crystal  space group  case  theory  remark  result  observed
MoO4W  Cmmm, #65  -  LDA  doubtful: it includes the strain energy of another functional's geometry  formation energy per atom -2.32 eV per atom  -
CdPbS2  P3m1, #156  -  PET-OMat-S (machine-learned potential)  without LO-TO splitting  highest-frequency Γ mode without LO–TO splitting 261 cm^-1  -
AlGaN2  R3m, #160  -  HSE06@PBE  -  theoretical smallest valence-to-conduction band gap at the same k-point 3.802 eV  -
MgGeSb2  Pna21  -  HSE06@PBE  -  theoretical bandgap energy 0.90 eV  -
AlGa3O6  Cm, #8  -1.5% (001) biaxial strain  SevenNet-l3i5 (machine-learned potential)  -  E(ε) − E(0) 4.800 meV/atom; average in-plane stress (σxx + σyy)/2 (tensile > 0) -4.851 GPa  -
In6SSe4Te  Cm, #8  -  HSE06@PBE  -  theoretical smallest valence-to-conduction band gap at the same k-point 1.314 eV  -
InO4P  P3121, #152  strained +3% in shear between [1-100] and [11-20]  r2SCAN  -  mean nearest-neighbour distance 1.619 Å; shortest In–neighbor distance in the first coordination shell 2.029 Å; largest In–ligand distance in the first coordination shell 2.063 Å  -
wurtzite GaN  P63mc  +2% uniaxial strain along [0001], other dimensions held  PBEsol  -  E(ε) − E(0) 5.146 meV/atom; axial stress under uniaxial loading (tensile positive) 7.404 GPa  -
LaO3Ti  P3m1, #156  -  PBE  -  mean density of states in a window of roughly ±0.2 eV centred on EF 0.462 states/eV per atom; spin polarisation of the electronic states near the Fermi level 99.21 %; largest local magnetic moment (spin contribution) 0.916 μB  LaO3Ti (orthorhombic, Pnma): ordered moment 0.46 μB (for Ti)
BN2Sc  Aem2, #39  constrained to the AlBN2 lattice  r2SCAN+rVV10  -  mean nearest-neighbour distance 1.519 Å; average distance from the Sc site to its 3 nearest neighbors 2.041 Å  -
BiFeO3  R3c, #161  without spin polarization  r2SCAN  -  mean density of states in a window of roughly ±0.2 eV centred on EF 0.828 states/eV per atom  -
α-N4Si3  -  -2.4% (0001) biaxial strain  SevenNet-0+D3(BJ) (machine-learned potential)  -  average volume per atom 10.2 Å³ per atom  unstrained N4Si3 (P31c): volume 10.49 Å³/atom (diffraction)
InO3Sc  P3m1, #156  (11-20) biaxial strain, ε∥ = +2.4%, ε⊥ = 0  GLLB-SC  -  me* 0.38 m_0  -
BeHgS2  P4/mmm  -  PBE  -  ρ 6.364 g/cm^3; mean nearest-neighbour distance 2.570 Å; unit-cell parameter a 3.728 Å; cell parameter along the c axis 5.140 Å; average distance from the Be site to its 6 nearest neighbors 2.614 Å  -
NaYAsBr  R3m  +2% biaxial strain in the (0001) plane  LDA  -  static relative permittivity 15.0  -
AlGaIn2O6  R3, #146  -  SevenNet-0+D3(BJ) (machine-learned potential)  -  bulk modulus B0 183 GPa  -
Cd3O8Sn3Zn2  P4mm, #99  -  PBE+D3(BJ)  -  average volume per atom 16.1 Å³ per atom  -
GeI3Na  R3m, #160  -  r2SCAN  -  average volume per atom 45.5 Å³ per atom  -
AsGaInSb  Cm, #8  +1% (010) biaxial strain  PBEsol  -  E(ε) − E(0) 2.068 meV/atom; average in-plane stress (σxx + σyy)/2 (tensile > 0) 1.060 GPa  -
TiPtAl2  Pmc21  -  SCAN  -  mean density of states in a window of roughly ±0.2 eV centred on EF 0.732 states/eV per atom  -
MnCdC2O6  R-3  -  r2SCAN+rVV10  -  me* 0.75 m_0  -
beta-AlNi  -  -  MEAM (force field)  -  average volume per atom 11.9 Å³ per atom  volume 11.96 Å³/atom (diffraction)
CoCu4Ni2Pt  P4mm, #99  -  LDA  -  magnetic moment 0.27 Bohr magnetons per atom  -
TiSiO4  Cmmm  -3% biaxial strain in the (001) plane  rigid-ion Morse (force field)  -  average volume per atom 9.0 Å³ per atom  -
H6InMg2Tl  P4/mmm, #123  +3.6% (100) biaxial strain  PET-OMat-S (machine-learned potential)  -  average volume per atom 13.6 Å³ per atom  -
CdSnAs2  R-3m  -  PET-OMat-S (machine-learned potential)  -  GH 20.30 GPa; Young's modulus (Voigt–Reuss–Hill average) 54.92 GPa; structural energy difference relative to the I-42d form 139.6 meV/atom; Poisson's ratio (Hill) 0.353; longitudinal wave speed cL in a polycrystal 3.639 km s⁻¹; vt (polycrystal) 1.736 km s⁻¹  CdSnAs2 (I-42d): Young's modulus 75 GPa, transverse speed of sound 2.06 km/s
SSe3W2  -  nanosheet, +3% uniaxial strain along the shortest lattice vector, other dimensions fixed  HSE06@PBE  -  conduction band minimum below the vacuum level 3.54 eV  -
ReO3-type O3W  -  -  PET-OMat-S (machine-learned potential)  -  GH 125.2 GPa; Young's modulus (Voigt–Reuss–Hill average) 315.7 GPa; Poisson's ratio (Hill) 0.261; longitudinal wave speed cL in a polycrystal 7.591 km s⁻¹; vt (polycrystal) 4.321 km s⁻¹; θD from the mean sound velocity 588.4 K  O3W (phase not stated): Debye temperature 380 K (1 to 55 K, calorimetric, heat capacity)
MnCoTe2  Pmma  -  WC  -  theoretical bandgap energy 0.00 eV  -
B3AlP2Sb2  Amm2  -  r2SCAN  -  average volume per atom 16.9 Å³ per atom  -
Sn2GeSi3N8  Pm  -2.4% uniaxial strain along [001]  r2SCAN  doubtful  hole conductivity effective mass (directional harmonic mean) 2.093 m_0  -
Hg6Se5Te  R3, #146  -  LDA  -  average volume per atom 29.0 Å³ per atom  -